Compound & Symmetry & System & Functional & Remark & Result & expt. \\
\hline
ordered In$_{0.2}$Ga$_{0.2}$Al$_{0.6}$As & R3m & (11$\bar{2}$0) facet, 8.2 Å film & PBE & - & electron affinity χ 4.02 eV & - \\
ordered Hf$_{0.5}$Zr$_{0.5}$Se$_{0.5}$Te$_{1.5}$ & P3m1 & As$_\text{Te}$ (site 2 of 6), 1 in 18 & PET-MAD-S 1.6 (machine-learned potential) & doubtful: it includes the strain energy of another functional's geometry & ΔE$_{sub}$ 0.87 eV & - \\
ZrPtS$_{2}$Se$_{2}$ & P3m1 & Se$_\text{Pt}^{0}$, 24-atom cell & r2SCAN+rVV10 & - & DOS near E$_{F}$ (about ±0.4 eV) 0.132 states/eV per atom & - \\
cadmium indium selenide (CdIn$_{2}$Se$_{4}$) & I$\bar{4}$2m & (101) facet, 10.6 Å film & PBEsol & doubtful: it includes the strain energy of another functional's geometry & γ$_{surf}$ 0.48 J/m² & - \\
BeZnO$_{2}$ & P3m1 & (11$\bar{2}$0) facet, 5.9 Å film & optB86b-vdW & doubtful: it includes the strain energy of another functional's geometry & γ$_{surf}$ 0.86 J/m² & - \\
Ru3Ga4 & P-1 & neutral Ga vacancy (6-fold site), 35-atom cell, Ga-rich & r2SCAN & doubtful: it includes the strain energy of another functional's geometry & formation energy 1.83 eV & - \\
orthorhombic tin selenide & Pnma & 2D form, 1 layer & HSE06@PBE & - & electron affinity χ 3.24 eV & SnSe (orthorhombic (GeS-type, Pnma)): electron affinity 4.03 eV ((100) face, photoemission plus optical absorption) \\
carbon (C) & R$\bar{3}$ & (10$\bar{1}$1) facet, 4.0 Å film, hydrogen-capped & PBEsol & - & ionization energy 4.60 eV & - \\
sodium hexafluoroarsenate (NaAsF$_{6}$) & - & slab model of the (001) surface, about 8 Å thick (on the ordered crystal's own axes), with H for the outermost F & LDA & - & ionization energy 8.08 eV & - \\
GaAl$_{2}$PAs$_{2}$ & Imm2 & - & HSE06@PBE & - & computed lowest direct bandgap 2.308 eV & - \\
Cu5SbAsO10 & P1 & - & MACE-MPA-0 (machine-learned potential) & - & shear modulus (VRH average) 23.60 GPa; Young's modulus (Voigt–Reuss–Hill average) 61.33 GPa; ω$_{max}$(Γ) of the simulation cell 717.2 cm⁻¹; VRH Poisson's ratio 0.299; polycrystalline longitudinal sound velocity 3.982 km/s; transverse elastic wave velocity in the polycrystal 2.131 km/s & - \\
α-quartz GeO2 & P3121 & - & PBE & - & atomic volume 14.4 Å³ per atom & volume 13.53 Å³/atom (diffraction) \\